Calculated properties

Crystal & Symmetry & Case & Method & Calculated band-gap energy [eV] & measured \\
\hline
HfGeSi$_{2}$O$_{8}$ & P2$_{1}$ & - & PBE0 & 7.22 & - \\
SrHfBi$_{6}$ intermetallic & P4/mmm & - & DFT-LDA & 0.00 & - \\
vacancy-ordered double perovskite rubidium hexachlorostannate & - & - & r2SCAN meta-GGA & 3.01 & optical gap 4.42 eV (powder, diffuse reflectance) \\
BiSbTe$_{3}$ & - & ultrathin sheet & WC & 0.74 & - \\
BaPd2PAs & P4mm & - & DFT (PBE) & 0.00 & - \\
Sr$_{2}$AgAuBi$_{2}$ intermetallic & P-6m2 & (11-20) slab, film thickness 9.8 Å & HSE06+D3(BJ) & 0.66 & - \\
ordered PbS$_{0.5}$Se$_{0.5}$(110) surface & P4mm & film thickness 12.3 Å & HSE06@PBE & 1.67 & bulk PbS0.5Se0.5 (alloy, Fm-3m): band gap 0.33 eV (300 K) \\
β-germanium nitride(0001) surface & - & film thickness 4.6 Å & revPBE+D3(BJ) & 0.50 & - \\
orthorhombic Ag2SO4 & Fddd & (010) surface, 14.2 Å film & SCAN & 1.59 & Ag2SO4 (Fddd): optical gap 3.86 eV (at room temperature, by diffuse reflectance, on a polycrystalline sample) \\
HP3-silicon disulfide & - & - & DFT (PBE) & 3.24 & - \\
Ge3SSeTe & Cm & (010) surface, 8.0 Å film & HSE06@PBE & 1.15 & - \\
stishovite (SiO2) & P42/mnm & - & HSE06@PBE & 7.16 & optical gap 8.75 eV (single crystal, 290 K, optical absorption threshold) \\